Compound	Symmetry	Case	Theory	Remark	Result	experiment
ordered Sn0.5Si0.5O2	Pmmm	-	LDA+U	-	computed band gap 1.61 eV	-
ZrNbRu2	Fm-3m	(110) facet, 4.5 Å film	r2SCAN meta-GGA	-	surface energy 1.91 J/m²	-
Sc3Rh2In4	P-6	cadmium substituting for indium (CdIn) (12-fold site), 1 in 12	r2SCAN meta-GGA	-	substitution energy 0.68 eV	-
LuHCl	R-3m	-	r²SCAN+rVV10+SOC	-	energy of formation -1.62 eV per atom	-
cadmium metastannate	P21/m	(010) facet, 8.1 Å film	HSEsol	-	electron affinity 4.54 eV	-
Hf4CoP	P4/mcc	(101) facet, 8.1 Å film	r2SCAN meta-GGA	-	work function 3.63 eV	-
clinoenstatite-type magnesium metagermanate	-	boron substituting for germanium (BGe), 1 in 8	r²SCAN+D3(BJ)	doubtful	computed widest gap near the Fermi level 2.840 eV	undoped MgGeO3 (Pbca): optical gap 5.68 eV (polycrystal, 295 K, diffuse reflectance)
In3Te4	R-3m	scandium substituting for indium (ScIn) (site 1 of 2), 16.7% Sc	r²SCAN+rVV10	-	density of states within about 0.4 eV of the Fermi level 0.314 states/eV per atom	-
IrNi6Cu5	Immm	-	r2SCAN meta-GGA	-	net moment 0.29 μB per atom	-
HfZrSnS6	-	Ti substituting for Sn in a sheet, 1 in 4	vdW-DF3-opt2	-	ionization potential 6.75 eV	-
Fe2Ga2S5	-	In substituting for Fe in a sheet, 1 in 8	DFT (PBEsol)	not the ground state	spin polarisation near the Fermi level -39.12 %; net spin moment of the cell 11 μB; largest spin moment on one atom 2.913 μB	-
InAlGaN3	Pmn21	-	PET-MAD-S 1.6+D3(BJ) (machine-learned potential)	-	energy of formation -0.81 eV per atom	-
LaS2	Pnma	-	OFR2	-	computed band gap 0.75 eV	-
Y3RhPd2InSn2	Cm	-	r2SCAN meta-GGA	-	lattice constant a 7.699 Å; lattice constant b 13.39 Å; lattice constant c 3.739 Å	-
ordered In0.5Al0.5N	R3m	-	r²SCAN+D3(BJ)-ATM	-	computed widest gap near the Fermi level 0.934 eV; computed gap between filled and empty levels 0.934 eV	In0.5Al0.5N (alloy, wurtzite, P63mc): optical gap 2.56 eV (film, sputtered on sapphire, degenerate n-type 10^20-10^21 cm-3, Burstein-Moss shifted)
FrAuI2Cl	I4/mmm	-	r²SCAN+D4	doubtful: it includes the strain energy of another functional's geometry	energy of formation -1.09 eV per atom	-